- FeMnO3 (P21/m), at 12 GPa: MGGAC largest atomic spin magnetic moment 3.827 μ_B
- CsFeO2 (Fd-3m): HLE17 (remark: not the ground state) largest atomic spin magnetic moment 3.962 μ_B [observed: CsFeO2 (Pbca): ordered moment 3.9 μB (for Fe, neutron powder diffraction)]
- SbNi<sub>2</sub>GaO<sub>6</sub> (R3): LDA largest atomic spin magnetic moment 1.323 μ_B
- HfVSn2S8 (P3m1), +1% biaxial strain in the (0001) plane: HSE06+D3(BJ) largest atomic spin magnetic moment 1.216 μ_B
- SrFeBi2O6 (R3), +3% uniaxial strain along [0001]: r²SCAN largest atomic spin magnetic moment 4.043 μ_B, E(ε) − E(0) 3.286 meV atom⁻¹, σ<sub>uniaxial</sub> (tensile > 0) 2.563 GPa
- magnesium manganese tin oxide (MgMn<sub>2</sub>SnO<sub>6</sub>) (R3): vdW-DF-cx largest atomic spin magnetic moment 4.160 μ_B
- yttrium titanium tantalum oxide (YTiTa<sub>2</sub>O<sub>8</sub>) (P2): SCAN+rVV10 largest atomic spin magnetic moment 0.855 μ_B, optical transition energy (median) 7.371 eV
- cadmium molybdenum fluoride (CdMoF<sub>6</sub>) (R-3): LDA largest atomic spin magnetic moment 1.588 μ_B
- nickel sodium manganese oxide (NiNa<sub>2</sub>Mn<sub>2</sub>O<sub>6</sub>) (R3), using the NiAg<sub>2</sub>Mn<sub>2</sub>O<sub>6</sub> cell parameters: HSE06 largest atomic spin magnetic moment 2.991 μ_B
- RbFeGaF6 (P312), +2.4% shear strain between [0001] and [1-100]: r²SCAN largest atomic spin magnetic moment 3.591 μ_B, shearing stress 0.311 GPa
- CrAsS<sub>4</sub> (C2/m), relaxed from C2/m polymorph 1: LDA largest atomic spin magnetic moment 2.694 μ_B
- strontium manganese nitride (Sr<sub>3</sub>MnN<sub>3</sub>) (P6<sub>3</sub>/m), ferromagnetic: HSE06 largest atomic spin magnetic moment 1.831 μ_B